DFT results

With HSE06@PBE, we obtain for W4SeTe7 (Pm) (+2.4% uniaxial strain along [100], other dimensions held) a calculated E_g (direct) of 1.116 eV.
With N12, we obtain for C6FI2N3O6 (C2) (remark: doubtful: it includes the strain energy of another functional's geometry) a formation enthalpy of -0.05 eV per atom.
With SevenNet-0 (machine-learned potential), we obtain for Si5C2Sn3 (Cm) (+2% uniaxial strain along [010]) a V/N of 20.3 Å³/atom.
Calculations on Pd2BaAs2 (C2/m) (pressure: 3 GPa) with r2SCAN yield an enthalpy with the I4/mmm phase taken as zero of -22.66 meV per atom.
Calculations on TiIn2KCl6 (R3) (-3% axial strain in the [1-100] direction) with r2SCAN yield a density of states N(E) averaged over approximately E_F ± 0.2 eV of 0.497 states/eV per atom, a spin polarization near E_F of 100 % and a maximum local spin moment of 0.910 Bohr magnetons.
With r2SCAN, we obtain for Zr2CuAsP (P3m1) (at 2.5 GPa) a V/N of 17.0 Å³/atom.
Calculations on C16H11ClO (P1) (uniaxial strain ∥ [010]: +2.25%, transverse dimensions constant) with r2SCAN+rVV10 yield a directionally averaged hole effective mass (harmonic mean) of 2.750 mₑ, an elastic strain energy of 0.293 meV per atom and a uniaxial tensile stress (negative in compression) of 0.414 GPa.
With optB88-vdW, we obtain for Tl2Fe (I4_1/amd) a density of states N(E) averaged over approximately E_F ± 0.2 eV of 0.988 states/eV per atom, a spin polarization near E_F of -70.14 % and a maximum local spin moment of 2.430 Bohr magnetons.
With PET-OMAD-S (machine-learned potential), we obtain for ZnHg2MgTe4 (P3m1) a formation enthalpy of -0.35 eV per atom.
With optB86b-vdW, we obtain for InCoZrMg (F-43m) (same cell size and shape as MgZrIrIn) a CBM effective mass of 1.28 mₑ.
Calculations on AlRu3Mo4 (Pmmm) (same cell size and shape as Ti4Ru3Al) with rMS-RPBEl yield a density of states N(E) averaged over approximately E_F ± 0.2 eV of 1.344 states/eV per atom.
With optPBE-vdW, we obtain for HfTe (P4/nmm) ((001) biaxial strain, ε = +2.4%) a V/N of 26.4 Å³/atom.
With r2SCAN, we obtain for CdIn2SiO6 (R-3) a V/N of 11.4 Å³/atom.
With HSE06, we obtain for Au3InSb2 (Cmcm) a density of states N(E) averaged over approximately E_F ± 0.4 eV of 0.313 states/eV per atom.
Calculations on Cr2Ta4C3 (P3m1) with HISS+SOC yield a density of states N(E) averaged over approximately E_F ± 0.2 eV of 0.282 states/eV per atom.
With r2SCAN, we obtain for MoNb2Se4Te2 (P3m1) a calculated band gap of 0.00 eV.
With WC, we obtain for Ni3Pt4Ru (I4/mmm) a magnetic moment of 0.33 μB/atom.
As measured, YAuSi (P63mc) has a volume of 20.03 Å³/atom (diffraction). Calculations on YAuSi (P63/mmc) with HSE06 yield a V/N of 20.6 Å³/atom.
Calculations on CuAgSbO3 (Pc) with r2SCAN yield a static dielectric constant of 15.0.
Calculations on ordered Hf0.5Zr0.5In3 (P4/nmm) with r2SCAN yield a formation enthalpy of -0.24 eV per atom.
With HSE06, we obtain for VMgO2 (C2/m) a calculated band gap of 2.85 eV.
With HSE06+D3(BJ), we obtain for Sn3VS7Se (P3m1) ((0001)-plane biaxial strain: -3%, cell clamped out of plane) a magnetic moment of 0.09 μB/atom.
Calculations on NbHfO4 (C2/m) with r2SCAN yield a Nb-site bond distance averaged over the first neighbor shell of 1.918 Å.
With PBEsol, we obtain for InIrCa (Pnma) a V/N of 21.3 Å³/atom.